Simulation summary

As measured, unstrained SrTiO3 (cubic perovskite) has a smallest direct gap of 3.75 eV (298 K, Gamma-Gamma). With HSEsol, we obtain for SrTiO3 (Pm) (on the lattice of BaTiO3) a theoretical smallest direct gap of 4.034 eV.
With DFT-PBE, we obtain for rhombohedral Hg3Zn2Se2Te3 (R3m) (+2.4% strain along [11-20], no Poisson relaxation) (remark: doubtful: the gap is so narrow that the bands may be crossed or inverted) a theoretical smallest direct gap of 0.068 eV.
When BaSrTi2O6 (alloy, Pm-3m) is measured, the smallest direct gap is 3.96 eV (film, optical transmittance). With DFT-PBE, we obtain for BaSrTi2O6 (Cm) a theoretical smallest direct gap of 2.684 eV.
Measurements on unstrained GaN (wurtzite, P63mc) find a band gap of 3.39 eV (298 K). Calculations on gallium(III) nitride (GaN) (using the AlN cell parameters) with WC yield a theoretical smallest direct gap of 2.323 eV.
Calculations on WSiO4 (P-421m) with GW (G₀W₀@PBE) yield a theoretical smallest direct gap of 0.516 eV.
Experimentally, GaSb (P63mc) has a band gap of 0.84 eV (nanostructure, monochromated valence EELS onset). Calculations on wurtzite gallium(III) antimonide (P63mc) (using the AlSb cell parameters) with DFT-HSE06 yield a theoretical smallest direct gap of 0.406 eV.
With HSE06@PBE, we obtain for Zr2GeSiO8 (I-4) a theoretical smallest direct gap of 6.364 eV.
With GW (G₀W₀@PBE), we obtain for tetragonal beryllium sulphate (pressurized to 8 GPa) a theoretical smallest direct gap of 11.25 eV.
With PBE0, we obtain for orthorhombic CTi2O6 (C222) a theoretical smallest direct gap of 5.482 eV.
Calculations on trigonal ScCu2GaO4 (P-3m1) (pressurized to 12 GPa) with r²SCAN0 (remark: doubtful: the step to a band edge, which was taken from another method's bands, may not hold here) yield a theoretical smallest direct gap of 4.668 eV.
With LAK, we obtain for trigonal SrCd2Sb2 (P-3m1) a theoretical smallest direct gap of 0.477 eV.
As measured, MgZnO2 (alloy, P63mc) has a band gap of 4.5 eV (film). With DFT-PBEsol, we obtain for monoclinic MgZnO2 (Cm) a theoretical smallest direct gap of 1.964 eV.
Calculations on a freestanding sheet of HfTiS2Se2 with DFT-PBE (remark: doubtful: the gap is so narrow that the bands may be crossed or inverted) yield a theoretical smallest direct gap of 0.136 eV.
With DFT-PBEsol, we obtain for trigonal In2GaAs3 (P3m1) ((0001)-plane biaxial strain: +4.5%, cell clamped out of plane) (remark: doubtful: the gap is so narrow that the bands may be crossed or inverted) a theoretical smallest direct gap of 0.108 eV.
Calculations on orthorhombic LiLaSn2O6 (Pmm2) with HSE06@PBE yield a theoretical smallest direct gap of 3.994 eV.
With DFT-HSE06, we obtain for a sheet of MoSSe a theoretical smallest direct gap of 2.193 eV.